Calculated properties

cubic Ba$_2$PrSbO$_6$ (#225) was studied in r2SCAN, where its volume equals 16.1 Å³/atom.

Within r²SCAN+rVV10, tetragonal Ba$_2$ZrTe$_2$S$_2$ (#139) is found to have a volume of 31.4 Å³/atom.

Within r2SCAN, rhombohedral NiGaV$_3$Se$_8$ (#160) is found to have a volume of 20.8 Å³/atom.

tetragonal Sc$_4$Ge$_2$O (#139) was studied in r2SCAN, where its volume equals 18.1 Å³/atom.

Within r²SCAN+rVV10, monoclinic RbVP$_2$S$_7$ (#5) is found to have a volume of 23.8 Å³/atom.

Within r2SCAN, AlSbO4 (I41md) is found to have a volume of 10.2 Å³/atom.

Within r2SCAN, ilmenite-type LiAsO$_3$ (#148) is found to have a volume of 9.5 Å³/atom. Measurements on LiAsO3 (R-3) find a volume of 9.48 Å³/atom (diffraction).

Within r²SCAN+rVV10, monoclinic AgSe$_2$O$_5$ (#15) is found to have a volume of 14.9 Å³/atom.

Within r2SCAN, orthorhombic Zr$_4$SiN$_2$ (#63) is found to have a volume of 15.4 Å³/atom.

WMo2S6 (P3m1) was studied in r²SCAN+rVV10, where its volume equals 18.6 Å³/atom.

cementite-type Cr$_3$C was studied in r2SCAN, where its volume equals 9.7 Å³/atom.

Within r2SCAN, orthorhombic Ca$_3$WN$_4$ (#31) is found to have a volume of 16.5 Å³/atom.